First-principles data

Lu₃Ni₆Si₂ (Im3̄m, cubic)
functional: PBE
formation energy from the elements: -0.70 eV atom⁻¹

cubic BaSnO3 (Pm-3m), started as P4mm
functional: TPSS
remark: doubtful: it includes the strain energy of another functional's geometry
formation energy from the elements: -2.27 eV atom⁻¹

BaAl₂SnO₆ (P4/mmm, tetragonal)
functional: PBEsol
formation energy from the elements: -2.29 eV atom⁻¹

Y₃Sc₅N₈ (Cmm2, orthorhombic)
functional: PW91
remark: doubtful: it includes the strain energy of another functional's geometry
formation energy from the elements: -2.07 eV atom⁻¹

K₂MgPbO₄ (F4̄3m, cubic)
functional: MACE-MPA-0 (machine-learned potential)
formation energy from the elements: -1.49 eV atom⁻¹

c-ZrO₂
functional: LDA
remark: doubtful: it includes the strain energy of another functional's geometry
formation energy from the elements: -3.81 eV atom⁻¹
measured: ZrO2 (phase not stated): formation enthalpy -1080 kJ/mol (298 K)

In₂NP (P3m1, trigonal)
functional: r²SCAN+D3(BJ)
remark: doubtful: it includes the strain energy of another functional's geometry
formation energy from the elements: -0.05 eV atom⁻¹

Hf₄Se₇Te (Cm, monoclinic)
functional: LDA
remark: doubtful: it includes the strain energy of another functional's geometry
formation energy from the elements: -1.25 eV atom⁻¹

LiCuO (Cmme, orthorhombic)
functional: MACE-MPA-0 (machine-learned potential)
formation energy from the elements: -1.14 eV atom⁻¹
measured: LiCuO (I4/mmm): formation enthalpy -391.9 kJ/mol, or -1.354 eV/atom (powder, 298 K, oxide melt drop solution calorimetry)

alpha-Zn₃V₂O₈
functional: PBE+U
formation energy from the elements: -2.08 eV atom⁻¹

Cd₅STe₄ (I4/mmm, tetragonal)
functional: PET-OMat-S (machine-learned potential)
formation energy from the elements: -0.30 eV atom⁻¹

VSnPtSe₆ (P3m1, trigonal)
functional: MACE-MPA-0 (machine-learned potential)
remark: doubtful: it includes the strain energy of another functional's geometry
formation energy from the elements: -0.42 eV atom⁻¹

MnGa (P2₁3, cubic)
functional: LDA
remark: doubtful: it includes the strain energy of another functional's geometry
formation energy from the elements: 0.01 eV atom⁻¹

Cr3Si-type Ti₃Hg
functional: LAK
formation energy from the elements: 0.10 eV atom⁻¹

Pb₂NbZrO₆ (P4/mmm, tetragonal)
functional: LDA
remark: doubtful: it includes the strain energy of another functional's geometry
formation energy from the elements: -2.55 eV atom⁻¹

Li₃Ni₂Ge₃ (Pn3̄m, cubic)
functional: PBE
formation energy from the elements: -0.33 eV atom⁻¹

Ti₃ZrO₈ (Cmmm, orthorhombic)
functional: SevenNet-l3i5 (machine-learned potential)
formation energy from the elements: -2.87 eV atom⁻¹

TiTa₂NbC₄ (C2/m, monoclinic)
functional: PET-MAD-S 1.6 (machine-learned potential)
formation energy from the elements: -0.84 eV atom⁻¹

Ag2BiNbO6 (R-3)
functional: PBE
formation energy from the elements: -1.16 eV atom⁻¹

La₃Ni₄Sn₄ (Immm, orthorhombic)
functional: PBE
formation energy from the elements: -0.56 eV atom⁻¹

AlSbO₄ (P3₂21, trigonal)
functional: PBE
formation energy from the elements: -1.84 eV atom⁻¹

Pb₂CdCl₆ (P3m1, trigonal)
functional: LDA
formation energy from the elements: -1.22 eV atom⁻¹

VMoN₂ (R3̄m, rhombohedral)
functional: PBE
remark: doubtful
formation energy from the elements: -0.54 eV atom⁻¹

InAlN₂ (P3m1, trigonal)
functional: MACE-MPA-0 (machine-learned potential)
formation energy from the elements: -0.61 eV atom⁻¹